Calculated properties

RPBE gives tetragonal bismuth oxychloride (remark: it relaxed far from the starting structure) a highest phonon at Γ with LO-TO splitting of 500 cm⁻¹.
AM05 gives full-Heusler Ru2VGe a formation energy of -0.37 eV/atom.
BEEF-vdW gives cubic europium titanate [Pm-3m] a volume of 12.3 Å³/atom. As measured, EuTiO3 (Pm-3m) has a volume of 11.91 Å³/atom (diffraction).
r2SCAN gives NdVO4 [I41/amd] (remark: the highest of several in any direction) a LO phonon at Γ of 956 cm⁻¹.
B3LYP predicts that cubic CeIn3 [Pm-3m] has a formation energy of -0.56 eV/atom. As measured, CeIn3 (Pm-3m) has a formation enthalpy of -47.88 kcal/mol (AuCu3 type, 298 K, DTA).
HISS gives orthorhombic CsNbB2O6 [Pmn21] (on the r2SCAN structure) a computed least direct gap of 5.91 eV.
MS2 gives B1 lithium bromide a lattice constant a of 5.432 Å. As measured, it has a = 5.42 Å (fcc, 0 K, extrapolated from room temperature to static limit, zero-point motion removed).
revPBE predicts that Nowotny chimney-ladder Mn15Si26 has a net magnetic moment of 0.02 μB/atom.